First-principles data

DFT (PBE) run on α′-Ag3In (Pm-3m), +1.6% biaxial strain in the (111) plane, other dimensions held (remark: doubtful) finished: D(E) averaged from about 0.2 eV below to about 0.2 eV above EF = 0.325 states/eV per atom
DFT (PBEsol) run on FeB-type TiB, biaxially strained by -0.8% in the (001) plane finished: D(E) averaged from about 0.2 eV below to about 0.2 eV above EF = 0.494 states/eV per atom, strain energy per atom = 2.919 meV/atom, average of the two in-plane principal stresses (tension taken as positive) = -4.564 GPa
rev-vdW-DF2 run on trigonal MoReS2Se2 (P3m1, trigonal) finished: D(E) averaged from about 0.2 eV below to about 0.2 eV above EF = 0.489 states/eV per atom
DFT (PBEsol) run on orthorhombic ordered Sr0.5Ca0.5RuO3 (Imm2, orthorhombic), uniaxial strain ε = +2% along [100] finished: D(E) averaged from about 0.2 eV below to about 0.2 eV above EF = 0.566 states/eV per atom, spin polarization P close to the Fermi level = -20.75 %, largest local magnetic moment (spin contribution) = 1.203 Bohr magnetons, strain energy per atom = 2.584 meV/atom, uniaxial stress (+ tensile, − compressive) = 3.630 GPa
DFT (PBE) run on tetragonal lithium aluminum lead oxide (LiAlPb2O6) (P4/mmm, tetragonal) (remark: doubtful) finished: D(E) averaged from about 0.2 eV below to about 0.2 eV above EF = 0.185 states/eV per atom
DFT-LDA run on hexagonal TaMoS2Se2 (P-6m2, hexagonal) finished: D(E) averaged from about 0.2 eV below to about 0.2 eV above EF = 0.452 states/eV per atom
DFT (PBE) run on antiperovskite Cr3GaN (Pm-3m) finished: D(E) averaged from about 0.2 eV below to about 0.2 eV above EF = 1.059 states/eV per atom
DFT (PBE) run on rhombohedral Zr6CN3 (R3, rhombohedral), uniaxial strain ε = +1.5% along [0001] finished: D(E) averaged from about 0.2 eV below to about 0.2 eV above EF = 0.629 states/eV per atom, strain energy per atom = 2.883 meV/atom, uniaxial stress (+ tensile, − compressive) = 4.304 GPa
DFT (PBEsol) run on TaAg (P4/nmm), +1.5% shear strain between [110] and [001] finished: D(E) averaged from about 0.2 eV below to about 0.2 eV above EF = 0.811 states/eV per atom, ⟨vF⟩ = 4.156 10⁵ m/s, strain energy per atom = 1.077 meV/atom, shear stress σs = 1.324 GPa
r2SCAN meta-GGA run on MoReSe4, sheet, +0.8% uniaxial strain in its plane, at right angles to a shortest lattice vector finished: D(E) averaged from about 0.2 eV below to about 0.2 eV above EF = 0.460 states/eV per atom
r2SCAN+D3(BJ) run on trigonal ordered GaAs0.5Sb0.5 (P3m1, trigonal), fixed In2AsSb cell (remark: doubtful) finished: D(E) averaged from about 0.2 eV below to about 0.2 eV above EF = 0.043 states/eV per atom
DFT (PBEsol) run on CoNiAl2 (P4/mmm), at 3 GPa finished: D(E) averaged from about 0.2 eV below to about 0.2 eV above EF = 0.543 states/eV per atom, ⟨vF⟩ = 3.884 10⁵ m/s
r2SCAN meta-GGA run on titanium selenide (TiSe2), nanosheet finished: D(E) averaged from about 0.2 eV below to about 0.2 eV above EF = 0.169 states/eV per atom, average two-dimensional elastic modulus E2D = 66.71 N/m
DFT (PBE) run on monoclinic cobalt platinum silicide (CoPt3Si4) (Pm, monoclinic) finished: D(E) averaged from about 0.2 eV below to about 0.2 eV above EF = 0.289 states/eV per atom, Hill-averaged shear modulus GH = 80.06 GPa, Young's modulus (Voigt–Reuss–Hill average) = 209.1 GPa
SCAN run on cubic indium strontium hydride (InSrH3) (Pm-3m, cubic) finished: D(E) averaged from about 0.2 eV below to about 0.2 eV above EF = 0.319 states/eV per atom
DFT (PBE) run on cubic copper mercury carbide (Cu3HgC) (Pm-3m, cubic) finished: D(E) averaged from about 0.2 eV below to about 0.2 eV above EF = 0.310 states/eV per atom
SCAN run on tetragonal tantalum arsenide (Ta5As4) (I4/m, tetragonal) finished: D(E) averaged from about 0.2 eV below to about 0.2 eV above EF = 0.339 states/eV per atom
RPBE run on monoclinic Mo2SbS2 (P21/m, monoclinic), biaxially strained by -1% in the (001) plane finished: D(E) averaged from about 0.2 eV below to about 0.2 eV above EF = 0.330 states/eV per atom
DFT (PBE) run on monoclinic intermetallic Co3Al4 (C2/m, monoclinic) finished: D(E) averaged from about 0.2 eV below to about 0.2 eV above EF = 0.893 states/eV per atom
DFT (PBE) run on tetragonal cobalt platinum silicide (Co2PtSi6) (I4/mmm, tetragonal) finished: D(E) averaged from about 0.2 eV below to about 0.2 eV above EF = 0.288 states/eV per atom
SCAN run on TiAl (P-6m2) finished: D(E) averaged from about 0.2 eV below to about 0.2 eV above EF = 0.785 states/eV per atom, ⟨vF⟩ = 3.887 10⁵ m/s, spin polarization P close to the Fermi level = -26.45 %, largest local magnetic moment (spin contribution) = 0.530 Bohr magnetons, E − E(CuPt-type) = -74.55 meV/atom
DFT (PBE) run on CdSnTe2 (P4mm) finished: D(E) averaged from about 0.2 eV below to about 0.2 eV above EF = 0.388 states/eV per atom
PW91 run on CoPd (P-6m2) finished: D(E) averaged from about 0.2 eV below to about 0.2 eV above EF = 1.109 states/eV per atom, ⟨vF⟩ = 3.156 10⁵ m/s, spin polarization P close to the Fermi level = -75.54 %, largest local magnetic moment (spin contribution) = 1.917 Bohr magnetons; vs measured: Co0.5Pd0.5 (alloy, Fm-3m): ordered moment 1.97 μB (for Co, magnetic diffuse neutron scattering)
r2SCAN meta-GGA run on ZrTa2W2Cr (C2/m) finished: D(E) averaged from about 0.2 eV below to about 0.2 eV above EF = 0.453 states/eV per atom
DFT-LDA run on tetragonal lanthanum silicide (La3Si2) (P4/mbm, tetragonal), biaxially strained by -1.6% in the (001) plane finished: D(E) averaged from about 0.2 eV below to about 0.2 eV above EF = 1.099 states/eV per atom, strain energy per atom = 5.284 meV/atom, average of the two in-plane principal stresses (tension taken as positive) = -2.073 GPa
DFT (PBEsol) run on AgCuAl (I4mm), at 16 GPa finished: D(E) averaged from about 0.2 eV below to about 0.2 eV above EF = 0.209 states/eV per atom, ⟨vF⟩ = 11.04 10⁵ m/s
AM05 run on trigonal ordered Hf0.5Ti0.5NbCN (P3m1, trigonal), uniaxial strain ε = +1% along [11-20] finished: D(E) averaged from about 0.2 eV below to about 0.2 eV above EF = 0.224 states/eV per atom, strain energy per atom = 1.521 meV/atom, uniaxial stress (+ tensile, − compressive) = 4.699 GPa
DFT (PBEsol) run on orthorhombic intermetallic YCdSn2 (Amm2, orthorhombic) finished: D(E) averaged from about 0.2 eV below to about 0.2 eV above EF = 0.589 states/eV per atom, ⟨vF⟩ = 5.092 10⁵ m/s
DFT (PBE) run on tetragonal titanium cobalt nickel silicide (TiCoNiSi6) (I4mm, tetragonal), uniaxial strain ε = +3% along [100] (remark: doubtful: the k-mesh, or the interpolation on it, may be too coarse) finished: D(E) averaged from about 0.2 eV below to about 0.2 eV above EF = 0.357 states/eV per atom
DFT-LDA run on Pt2PdNiSi4 (Pm), -1.5% biaxial strain in the (010) plane finished: D(E) averaged from about 0.2 eV below to about 0.2 eV above EF = 0.249 states/eV per atom, strain energy per atom = 5.052 meV/atom, average of the two in-plane principal stresses (tension taken as positive) = -4.069 GPa
PW91 run on rhombohedral intermetallic PtNi3Pb4 (R3m, rhombohedral) finished: D(E) averaged from about 0.2 eV below to about 0.2 eV above EF = 0.574 states/eV per atom
DFT (PBEsol) run on rhombohedral intermetallic Cu3Zn2 (R-3m, rhombohedral) finished: D(E) averaged from about 0.2 eV below to about 0.2 eV above EF = 0.267 states/eV per atom